BaFCl (P4/nmm, #129), +1.5% biaxial strain in the (001) plane by HSE06@PBE -> computed lowest direct bandgap 6.890 eV
KInS2 (R-3m, #166) by PBE0@PBE -> computed lowest direct bandgap 3.547 eV
germanium carbide (GeC), 2D slab, +1.6% uniaxial strain along a shortest lattice vector, other dimensions held by PBE+D3 -> computed lowest direct bandgap 1.973 eV
SiGe (Cm), -0.8% uniaxial strain along [010] by GFN1-xTB (tight binding) -> computed lowest direct bandgap 0.710 eV
SnSiS4 (P2/m, #10) by r²SCAN+D3(BJ) -> computed lowest direct bandgap 1.462 eV
spinel cadmium thiochromite (Fd-3m, #227), spins alternating (001) planes by DFT (PBEsol) -> computed lowest direct bandgap 1.009 eV
stannic oxide (SnO2) (Fddd, #70) by HSE06@PBE -> computed lowest direct bandgap 3.740 eV; vs experimental value: SnO2 (P42/mnm): band gap = 3.5 eV (n-type electrode)
SbB2N3 (C2/m, #12) by DFT (LDA) -> computed lowest direct bandgap 0.570 eV
lead zirconate titanate 50/50 (Pb2ZrTiO6) (P4mm, #99) by r²SCAN0 -> computed lowest direct bandgap 4.315 eV
AuAlAsI (R3m, #160) by DFT (PBE) -> computed lowest direct bandgap 0.875 eV
In2GaAlP4 (Cm), -2% biaxial strain in the (001) plane by HSEsol -> computed lowest direct bandgap 1.974 eV
GaAlAs2 (Cm, #8), +1.6% biaxial strain in the (100) plane by HSE06@PBE -> computed lowest direct bandgap 1.435 eV
TlAg3Se2 (C2/m), -1.6% biaxial strain in the (001) plane by DFT (r2SCAN) -> computed lowest direct bandgap 0.747 eV
SnGe2O6 (C2, #5), -2% biaxial strain in the (010) plane by DFT (PBE) -> computed lowest direct bandgap 2.590 eV
MoSBr (F-43m, #216) by GLLB-SC -> computed lowest direct bandgap 1.562 eV
calcium difluoride (CaF2) (Fm-3m, #225), -0.75% uniaxial strain along [110] by GW (G0W0 from PBE) -> computed lowest direct bandgap 10.84 eV; vs experimental value: unstrained CaF2 (Fm-3m): smallest direct gap = 12.1 eV (far-UV reflectance)
molybdic oxide-II (P21/m, #11) by HSE06@PBE -> computed lowest direct bandgap 4.349 eV; vs experimental value: MoO3 (orthorhombic alpha-MoO3, Pnma): smallest direct gap = 3.2 eV (nanostructure, diffuse reflectance spectroscopy)
Na4Ag4SeSTe2 (I4mm, #107), +2.4% biaxial strain in the (001) plane by HSE06@PBE -> computed lowest direct bandgap 0.950 eV
Hg3AsSe4I, 2D slab, +0.5% biaxial strain in its plane by HSE06@PBE -> computed lowest direct bandgap 2.713 eV
NaLiB2O4 (I-4, #82), -1.2% uniaxial strain along [110] by DFT (PBEsol) -> computed lowest direct bandgap 6.634 eV
iodine(III) fluoride (IF3) (Cmc21, #36), +4.5% shear strain between [001] and [010] by HSE06@PBE -> computed lowest direct bandgap 3.285 eV
Li2PbMgP2O8 (P-3, #147) by HSE06@PBE -> computed lowest direct bandgap 6.466 eV
cubic lanthanum aluminum oxide (Pm-3m, #221), +3% uniaxial strain along [110], other dimensions held by PBE+D4 -> computed lowest direct bandgap 3.371 eV; vs experimental value: unstrained LaAlO3 (perovskite, R-3c): band gap = 5.6 eV
Hf2CO2 (I-4m2, #119), at 3 GPa by DFT (PBE) -> computed lowest direct bandgap 0.557 eV